According to DFT (PBEsol), rhombohedral Rb$_{2}$AuCl in R3m (remark: without LO-TO splitting) has a maximum zone-center phonon frequency (no LO-TO splitting) of 121 cm-1.
According to PET-MAD-S 1.6 (machine-learned potential), trigonal CsLiHgF$_{6}$ in P312 (remark: without LO-TO splitting) has a maximum zone-center phonon frequency (no LO-TO splitting) of 464 cm-1.
According to hybrid DFT (HSE06), monoclinic Hf$_{3}$TiO$_{8}$ in C2/m (in the Hf$_{3}$ZrO$_{8}$ lattice) (remark: without LO-TO splitting) has a maximum zone-center phonon frequency (no LO-TO splitting) of 754 cm-1.
At the DFT (PBEsol) level, CoNi7 in Fm-3m shows a heat of formation of 0.0 eV/atom.
According to DFT (PBEsol), MgY2Rh2 in Immm (remark: without LO-TO splitting) has a maximum zone-center phonon frequency (no LO-TO splitting) of 322 cm-1.
At the PET-OMat-S+D3(BJ) (machine-learned potential) level, Mg2SCl2 in R-3m shows a G$_{Hill}$ of 21.75 GPa, an isotropic Young's modulus in the Voigt–Reuss–Hill (VRH) scheme of 54.00 GPa, an elastic stiffness constant C$_{11}$ of 97.18 GPa, an elastic stiffness constant C$_{12}$ of 23.48 GPa, an elastic stiffness constant C$_{13}$ of 13.23 GPa and an elastic stiffness constant C$_{33}$ of 44.48 GPa.
According to PET-MAD-S 1.6 (machine-learned potential), tetragonal Sr$_{2}$RuAuSi$_{2}$ in P$\bar{4}$m2 (remark: doubtful: it relaxed to a cell whose proportions differ from the given one's by over 8%) has a min. optical phonon freq. at Γ (imag. as negative) of 103.6 cm-1.
According to hybrid DFT (HSE06), rhombohedral Sn$_{2}$Cd$_{3}$SeTe$_{4}$ in R$\bar{3}$m (in the Sn$_{2}$Ge$_{3}$SeTe$_{4}$ lattice) has a calculated electronic band gap of 0.0 eV.
According to DFT (PBEsol), monoclinic In$_{6}$NbSbTe$_{4}$ in C2/m (remark: without LO-TO splitting) has a maximum zone-center phonon frequency (no LO-TO splitting) of 181 cm-1.
At the DFT (PBEsol) level, monoclinic CaHfGeO$_{5}$ in C2/c ((001)-plane biaxial strain: +2%) shows an energy difference ΔE with respect to the unstrained lattice of 6.489 meV atom⁻¹ and a ⟨σ$_{∥}$⟩ (tension positive) of 3.842 GPa.
According to HSE06+D3, monoclinic WMoSe$_{4}$ in Cm has a calculated electronic band gap of 1.5 eV. Measurements on Mo0.5W0.5Se2 (monolayer, P63/mmc) find an optical gap of 1.57 eV (monolayer, 300 K, photoluminescence).
At the HSE06+D3 level, triclinic AgAuN$_{4}$Te$_{2}$ in P$\bar{1}$ (+1.5% axial strain along [010] at fixed cross-section) (remark: doubtful: a control may not isolate what it is meant to, or may not be quite as described) shows a calculated minimum direct band gap of 1.146 eV.
According to DFT (r2SCAN), monoclinic Ba$_{7}$SrSi$_{16}$ in Pm (remark: doubtful) has a static ε$_{r}$ of 17.
According to evGW0@r2SCAN, hexagonal GaTe in P6$_{3}$/mmc has a calculated minimum direct band gap of 1.770 eV. Measurements on GaTe (P63/mmc) find a smallest direct gap of 1.45 eV (film, optical transmission).
According to hybrid DFT (HSE06), tetragonal GeSiCSn in P$\bar{4}$m2 has an electronic DOS in a window of about ±0.2 eV centered on the Fermi energy of 0.105 states/eV per atom.
According to PET-OMat-S (machine-learned potential), cubic Ca$_{2}$PdCu in Fm$\bar{3}$m has a longitudinal acoustic velocity (polycrystalline average) of 3.975 km/s, a v$_{t}$ (polycrystal) of 2.090 km/s and a Debye temperature (elastic) of 247.1 K.